Computed values

Mo6Cr7 (R-3m), (10-11) surface, 12.3 Å film by PBEsol -> work function 4.3 eV
TcF₂Cl₂ (Cmmm, no. 65), neutral V_Tc center, supercell size: 30 atoms by rVV10 -> density of states within about 0.4 eV of the Fermi level 0.787 states/eV per atom
Sc₄FeCo₃, thin (100)-oriented layer, thickness ≈ 9 Å, indexed as {110} in the underlying cubic cell by r2SCAN (remark: doubtful) -> work function 4.0 eV
BaSi (Pnma, no. 62) by MVS -> density of states within about 0.2 eV of the Fermi level 0.184 states/eV per atom
C15 TaV2 (Fd-3m), Ga substituting for V, 1 in 16 by HSE06 -> density of states within about 0.4 eV of the Fermi level 0.608 states/eV per atom
LaZr₂Ir₂ (I4/mmm, no. 139), neutral V_Zr center, supercell size: 25 atoms by HSEsol -> density of states within about 0.4 eV of the Fermi level 0.698 states/eV per atom
Ti₅MnRh₄ (P4/mmm, no. 123) by HSE06 -> density of states within about 0.2 eV of the Fermi level 0.410 states/eV per atom
Bi₂Ge₂O₇ (C2/m, no. 12) by PBEsol -> hole mass (harmonic mean over directions) 1.132 m_e
LaRhAl₅ (P4/mmm, no. 123), neutral Hᵢ center, supercell size: 28 atoms by r2SCAN-L -> density of states within about 0.4 eV of the Fermi level 0.308 states/eV per atom
Sc4S (R-3m) by OFR2 -> density of states within about 0.4 eV of the Fermi level 1.323 states/eV per atom
NdCoAsO (P4/nmm, no. 129) by r2SCAN -> theoretical band gap 0.0 eV; vs measured: band gap 0 eV (metallic, no gap)
ordered HfS₁.₅Se₀.₅ (Pm, no. 6) by LDA -> theoretical band gap 0.7 eV
K₂S₂O₅(010) slab (P2₁/m, no. 11), 12.3 Å thick film by vdW-DF2 -> ionization energy 6.1 eV
NaReO₄(001) slab (I4₁/a, no. 88), 11.5 Å thick film by PBEsol -> theoretical band gap 3.4 eV
ordered PbSe₀.₅Te₀.₅(001) slab (P4/nmm, no. 129), 12.6 Å thick film by PBEsol -> ionization energy 4.4 eV
Ca4Au3Sb (I4/mmm), neutral Sb vacancy, 32-atom cell by HSE06 -> density of states within about 0.4 eV of the Fermi level 0.411 states/eV per atom
TaWS3Se (P1), Nb substituting for Ta (next to 6 S), 1 in 4 by HISS -> density of states within about 0.4 eV of the Fermi level 0.279 states/eV per atom
In2GaP2As (Cm) by PET-OMAD-S+D3(BJ) (machine-learned potential) -> lowest optical phonon at the zone centre (negative if imaginary) 54.28 cm⁻¹
Y2Hf2Ir3 (R-3m), (10-11) surface, 7.8 Å film by HISS -> density of states within about 0.2 eV of the Fermi level 0.585 states/eV per atom
BeZnTe2 (P3m1) by HSE06 -> theoretical band gap 2.5 eV
Ir₃Zn₇(100) slab (C2/m, no. 12), 20.0 Å thick film by r2SCAN -> mean distance to the nearest neighbour 2.570 Å, distance between the film's outermost nuclei 18.87 Å, shortest distance between two atoms 2.441 Å
A15 Nb₃Al by r2SCAN -> volume 17 Å³ per atom
PdNi₄Cu₃ (P2/c, no. 13), In_Pd center, 1/4 substitution by PBEsol -> density of states within about 0.4 eV of the Fermi level 1.236 states/eV per atom, net spin moment of the cell 5.575 μB, largest spin moment on one atom 0.448 μB
Hf2PtS3Se3, neutral S vacancy (site 1 of 3) in a sheet, 27-atom cell by HISS+SOC -> ionization energy 6.4 eV